Computed values

Within r2SCAN meta-GGA, the (3 1 1) surface of Zr6Al2N [Fm-3m] is found to have a surface energy σ of 1.8 J/m2.
Within r2SCAN meta-GGA, the (111) surface of YGe2 [Cmcm] is found to have a vacuum work function of 3.8 eV.
Cu2Ga3 [P4/mmm] was studied in r2SCAN+rVV10, where its calculated density equals 7.86 g/cc, its cohesive energy of the solid equals 3.52 eV/atom and its electronic DOS g(EF) equals 0.272 per eV per atom.
rhombohedral perovskite LaAlO3 was studied in G₀W₀@r2SCAN, before the exciton, where its calculated fundamental gap from G0W0 without electron–hole interaction equals 6.05 eV.
Within r2SCAN meta-GGA, Li17Zr9N17 [P3m1] is found to have an average volume per atom of 11 A^3/atom.
Within r2SCAN+rVV10, Sc2Ta2W3Re2 [P-3m1] is found to have a G-modulus of 87 GPa and a Young modulus of 232 GPa.
Within r2SCAN meta-GGA, Heusler Co2MnSi is found to have an E_f of -0.5 eV/atom. In the lab, it shows a formation enthalpy of -169.6 kJ/mol (powder, 298 K, high-temperature direct synthesis calorimetry).
Within r2SCAN+rVV10, NiCrTe4 [C2/m] is found to have a net magnetization of 0.0 Bohr magnetons per atom.
The (1 0 2) surface of LaZnSnO [P4/nmm] was studied in r2SCAN meta-GGA (remark: on (102), N next to La, H to O), where its final-state energy for NH3 dissociation onto adjacent sites (r2SCAN) equals -0.35 eV.
ZrIrAl5 [P4/mmm] was studied in r2SCAN meta-GGA, where its average volume per atom equals 17 A^3/atom.
Cs3LiCu2MgTe4 [C2/m] was studied in r2SCAN+rVV10, where its average volume per atom equals 32 A^3/atom.
RbHgI3 [Pnma] was studied in r2SCAN+rVV10, where its E_f equals -0.9 eV/atom.
Ta2BN [Cmcm] was studied in r2SCAN meta-GGA, where its incompressibility equals 327 GPa.
The (0 0 1) surface of SrY2Al8C8 [P2/m] was studied in r2SCAN meta-GGA, where its IP equals 1.3 eV.
Bi2Nb5O4 [I4/mmm] was studied in r2SCAN+rVV10, where its incompressibility equals 85 GPa.
Ba3PO2N2H [Pnma] was studied in r2SCAN meta-GGA, where its calculated density equals 5.37 g/cc, its decomposition energy (negative if stable) equals -29 meV per atom and its cohesive energy of the solid equals 4.84 eV/atom.
Ta3Ga [P4/nmm] was studied in r2SCAN meta-GGA, where its E_f equals 0.0 eV/atom.
PtAs2 [Pa-3] was studied in HSE06 hybrid DFT, where its calculated bandgap equals 0.6 eV. Measurements on PtAs2 (Pa-3) find a band gap of 0.5 eV (polycrystal, thermal gap, approximate, sintered sample, resistivity vs temperature).
Ba5Sn4O13 [I4/mmm] was studied in r2SCAN meta-GGA, where its calculated bandgap equals 2.0 eV.
Within DFT (PBEsol), Ru9Al7 [Pm-3m] is found to have an incompressibility of 232 GPa.
PbZr2O6 [Pbca] was studied in r2SCAN meta-GGA, where its G-modulus equals 74 GPa and its Young modulus equals 192 GPa.
Within r2SCAN meta-GGA, RuO2 [I4/m] is found to have a largest atom-resolved magnetic moment of 0.80 μB, a spontaneous magnetization of 0.00 T and an energy advantage of parallel spin alignment over the best alternative arrangement of -59 meV per magnetic atom.
Ni2AlSi [P4/mmm] was studied in r2SCAN meta-GGA, where its E_f equals -0.5 eV/atom.
Ag8AuV7F48 [C2/m] was studied in r2SCAN meta-GGA, where its net magnetization equals 0.0 Bohr magnetons per atom.